DFT results

Compound, Space group, Case, Method, Remark, Result, expt.
CuSiO3 (copper(II) metasilicate), Pmma, "Cr(Si), sublattice concentration 1/8", rVV10, not the ground state, total spin moment m_s of the cell 8 μB; maximum site-projected spin moment 1.256 μB, -
pyrochlore calcium pyroantimonate, -, "Ge(Sb), sublattice concentration 1/8", AK13, doubtful, total spin moment m_s of the cell 0.004 μB; maximum site-projected spin moment 0.005 μB, -
brownmillerite GaMnO5Sr2, -, -, DFT-r2SCAN, -, cell parameter a 15.95 Å; lattice constant b 5.576 Å; unit-cell edge length c 5.407 Å, "a = 16.19, b = 5.513, c = 5.371 Å (diffraction, on the paper's own axes)"
LiLu3Na2Rh3Sb3, Imm2, -, TASK, -, conduction-band effective mass 0.28 m₀, -
Ba2O7PV, Cm, "neutral Ba(i), 33-atom supercell", r²SCAN+D3(BJ)-ATM, -, total spin moment m_s of the cell 2 μB; maximum site-projected spin moment 0.726 μB, -
Hf5Te4, I4/m, "(101) surface plane, film thickness 14.1 Å", DFT-r2SCAN, -, vacuum work function 3.7 eV, -
NiPSc, Pnma, "(001) surface plane, film thickness 7.0 Å", DFT-HSE06, -, vacuum work function 2.8 eV, -
K2PdF4 (potassium tetrafluoropalladate(II)), C2/m, "(110) surface plane, film thickness 15.0 Å", DFT-HSE06, -, theoretical direct band gap 4.237 eV, -
Al2BIr6, -, "(111)-oriented slab, around 9 Å in thickness, indices relative to the ordered structure's axes, outermost Al exchanged for In", MS-PBEl, -, electronic density of states near the Fermi level (within about 0.2 eV) 0.869 states/eV per atom, -
Ga2YZn, P4/mmm, -, DFT-PBEsol, -, electronic density of states near the Fermi level (within about 0.4 eV) 0.340 states/eV per atom, -
InY8Zn2, C2/m, "(110) surface plane, film thickness 4.8 Å", DFT-HSE06, -, vacuum work function 3.0 eV, -
Ca2Mn3O16Re, Cm, -, r²SCAN+D3(BJ), -, conduction-band effective mass 2.38 m₀, -
AlTi8, I4/mmm, "(001) surface plane, film thickness 7.9 Å", DFT-r2SCAN, -, electronic density of states near the Fermi level (within about 0.2 eV) 1.339 states/eV per atom, -
Fe3Si, Fm-3m, "Zr substituting for Fe (next to 4 Fe and 4 Si), 1 in 24", PET-OMat-S (machine-learned potential), -, ΔE_sub 1.5 eV, -
CoPt3Ni2, C2/m, -, DFT-r2SCAN, -, maximum site-projected spin moment 2.203 μB, -
Ag7Cu3, P4mm, -, EAM (force field), -, bulk modulus K 112 GPa, -
Nb5PtRu6, Immm, -, DFT-PBEsol, -, Debye temperature (elastic) 365.9 K, -
filled beta-Mn-type Mo3NNi2, -, "neutral V(Mo), 24-atom supercell", BEEF-vdW, -, electronic density of states near the Fermi level (within about 0.4 eV) 0.804 states/eV per atom, -
Mg5Zn4, I4/mmm, -, DFT-r2SCAN, -, electronic density of states near the Fermi level (within about 0.2 eV) 0.335 states/eV per atom, -
Co2LaP2, P4/nmm, "(100) surface plane, film thickness 4.0 Å", DFT-r2SCAN, doubtful, average nearest-neighbor distance 2.349 Å; separation of the film's two opposite outermost atomic planes 2.720 Å; shortest interatomic distance 2.210 Å, -
zircon-type holmium vanadate, -, "(100) surface plane, film thickness 3.6 Å", DFT-HSE06, -, maximum site-projected spin moment 3.932 μB, -
N8Nb7Ta, P-6m2, -, optB88-vdW, doubtful: it includes the strain energy of another functional's geometry, E_f -1.3 eV per atom, -
NdRu2Si2, I4/mmm, -, DFT-r2SCAN, doubtful: the cell isn't fully relaxed, electronic density of states near the Fermi level (within about 0.4 eV) 0.973 states/eV per atom; spin polarization near the Fermi level 54.56 %; maximum site-projected spin moment 3.357 μB, "ordered moment = 3.23 μB (for Nd, amplitude of sine-wave modulation, below 26 K, neutron diffraction)"
Mg3Ir2RhIn3, P-62m, "(10-10) surface, 13.2 Å film", DFT-r2SCAN, -, average nearest-neighbor distance 2.699 Å; separation of the film's two opposite outermost atomic planes 11.59 Å; shortest interatomic distance 2.625 Å, -